Crystal, Symmetry, System, Functional, Remark, Result, experimental value
orthorhombic hafnium zirconium nitride HfZrN, Pmn21, -, r²SCAN, -, length of lattice vector a 3.267 angstrom; length of lattice vector b 5.469 angstrom; unit-cell edge length c 5.282 angstrom; mass density 9.985 g/cc; nearest-neighbor distance averaged over all atoms 2.245 angstrom, -
tetragonal Ta-W-Pt compound Ta6WPt, I4/mmm, -, r2SCAN-L, -, ΔEf -0.19 eV per atom, -
cubic yttrium aluminum oxide Y3AlO, Pm-3m, -, MS2, -, electronic density of states near the Fermi level (within about 0.2 eV) 0.591 states/eV per atom, -
cubic mercury(II) telluride (HgTe), F-43m, -, rSCAN, -, volume per atom 35.7 Å3/atom, volume 33.85 Å³/atom (diffraction)
trigonal Ti3Ta3C2N4, P3m1, -, GGA-PBEsol, -, ΔEf -1.30 eV per atom, -
trigonal magnesium lead tin telluride MgPb3Sn2Te6, P3m1, -, GGA-PBEsol, -, calculated E_gap 0.33 eV, -
monoclinic Rb2SeBr4I2, C2/m, -, GGA-PBEsol, doubtful, hole effective mass mh* harmonically averaged over directions 1.016 m_e, -
orthorhombic cesium copper fluoride CsCu2F3, Immm, -, HSE, -, volume per atom 17.8 Å3/atom, -
trigonal InGa3Te3Se, P3m1, biaxially strained by -0.75% in the (0001) plane, PET-OMat-S+D3(BJ) (machine-learned potential), -, softest optical mode frequency at q = 0 (negative if unstable) 19.47 1/cm, -
rhombohedral Sb2Se2Te, R-3m, external pressure of 1.5 GPa, rev-vdW-DF2, -, volume per atom 27.8 Å3/atom, Sb2Se2Te (R3m) at ambient pressure: volume 28.79 Å³/atom (diffraction)
NaLiBe2As2, P-3m1, -, r²SCAN, -, CBM effective mass 0.41 m_e, -
orthorhombic TaZr3CN3, Pmm2, using the HfZr3CN3 cell parameters, HSE03, "doubtful: the k-mesh, or the interpolation on it, may be too coarse", electronic density of states near the Fermi level (within about 0.2 eV) 0.270 states/eV per atom, -